Computed values

compound  space group  system  measured  theory  remark  atomic volume [Å³ per atom]
N2 Ta1 Ti1  P321  -  -  DFT-PBEsol  -  11
Ag3 Cu1 Sr2 Te4  C222  -  -  DFT-HSE06  -  27
In1 P1 Si1  R3m  -  -  DFT-PBEsol  -  23
Mo8Al3B  P422  -  -  MACE-MPA-0 (machine-learned potential)  -  14
zinc-blende CdSe  F4̄3m  ε_[111] = +3%, uniaxial  unstrained CdSe (P63mc): volume 28.05 Å³/atom (diffraction)  SevenNet-0 (machine-learned potential)  -  30
Hf1 O3 Zn1  R3̄  -  -  DFT-PBEsol  -  11
In1 Sb3 Ti2  P4̄m2  -  -  DFT-PBEsol  -  21
Mg1 Sc4 Zr1  P4/mmm  -  -  DFT-PBEsol  -  23
Lu1 Mg3  Fm3̄m  -  -  LDA+U  -  22
Al6 As3 Ga1 P4  R3m  (112̄0) in-plane biaxial strain of -2%  -  GFN1-xTB (tight binding)  -  21
SiSn  P-6m2  -  -  DFT-HSE06  -  27
Al6 Si5  R3̄c  -  -  DFT-PBEsol  -  19
Sc2Tl2SSe3  P3m1  -  -  DFT (LDA)  -  23
F6 In1 Na1 Tl2  I4/m  -  -  DFT-r2SCAN  -  16
ordered Ta₀.₅Nb₀.₅C  Pmmn  -  -  DFT (LDA)  -  11
Al3 Hf2 Pd1  R3̄m  -  -  OFR2  -  17
Cu2 Ni1  I4/mmm  -  -  vdW-DF-C09  -  11
Ca1 Cl4 Cs1 Rb1  I4mm  -  -  DFT-r2SCAN  -  35
omega-Ta  -  -  Ta (P-421m): volume 18.41 Å³/atom (diffraction)  DFT-r2SCAN  -  18
InGa3P2Sb2  Amm2  -  -  DFT-r2SCAN  -  26
wurtzite BP  P6₃mc  ε_[0001] = -3.6%, uniaxial  unstrained BP (F-43m): volume 11.68 Å³/atom (diffraction)  r2SCAN+D3(BJ)  -  11
Ag1 Ni2 S4 V1  P4̄2m  ε_[110] = +2.4%, uniaxial  -  DFT-PBEsol  -  20
Ba1 Ga1  Cmcm  -  -  r2SCAN+SOC  -  35
Al1 Cu1 Pd1 Rh1  F4̄3m  at 3 GPa  -  WC  -  13
Ag1 Cs3 F6  P1̄  at 4 GPa  -  DFT-PBEsol  doubtful: the cells may be in different spin or electronic states, so their differences needn't come from the stated change  19
Sn3Ge3Pb2  R3m  -  -  DFT-r2SCAN  -  32
Cd1 S2 Sn1  R3̄m  -  -  DFT-HSE06  -  22
Al2 Ga2 Ge1 Sb2 Te1  C2  -  -  DFT-PBEsol  -  28
HgZn3S4  P-43m  -  -  MS2  -  21
N2 Sc1 Y1  P4mm  -  -  PET-OMat-S (machine-learned potential)  -  13
CuPt-type In₀.₅Al₀.₅P  -  (0001) in-plane biaxial strain of -2%  -  DFT-HSE06  -  22
Ga5NP4  Imm2  -  -  DFT-PBEsol  -  18